Computed values

* CaMg2Pt3 [P4/mmm], on the lattice of CaMg2Au3: WC calculated band gap 0.00 eV
* H3SBr [R3m]: r2SCAN+D3(BJ) (remark: doubtful: it relaxed to a cell whose proportions differ from the given one's by over 8%) calculated band gap 4.86 eV
* AuAg2K3Cl6 [C2/m]: RS-DDH calculated band gap 7.06 eV
* SnCuAgTi [F-43m]: HSE06 hybrid DFT calculated band gap 0.00 eV
* GaIn2Au [R3m]: HSE06 hybrid DFT calculated band gap 0.00 eV
* InTi2N [R-3m]: rev-vdW-DF2 calculated band gap 0.00 eV; vs measured: InTi2N (Cr2AlC type, P63/mmc): band gap 0 eV (a metal, no gap)
* CuAu2 [I4/mmm]: SCAN calculated band gap 0.00 eV
* InNiBa [P-6m2]: HSE06 hybrid DFT calculated band gap 0.00 eV
* ordered Cs0.5Rb0.5Br0.75I0.25 [Cmmm]: DD-PBE0 calculated band gap 6.76 eV
* Ni3Ca2P4 [P-4m2]: DFT-LDA calculated band gap 0.00 eV
* Zn2MgO3 [I-4m2], (110)-plane biaxial strain: -2.25%: LDA (VWN) calculated band gap 1.41 eV; vs measured: Zn2MgO3 (alloy, P63mc): band gap 3.99 eV (film, optical transmission)
* ordered Sr2Mg0.5Zn0.5AlIn2 [P1]: HISS calculated band gap 0.00 eV
* Be2CdSTe2 [C222]: SOGGA calculated band gap 0.00 eV
* Au2GeSSe2 [Imm2]: HSEsol calculated band gap 0.00 eV
* tetragonal scheelite BVO, (001)-plane biaxial strain: -2%: evGW@r2SCAN calculated band gap 4.12 eV
* TaMoAu2 [Cmmm]: PBEsol+DMFT calculated band gap 0.00 eV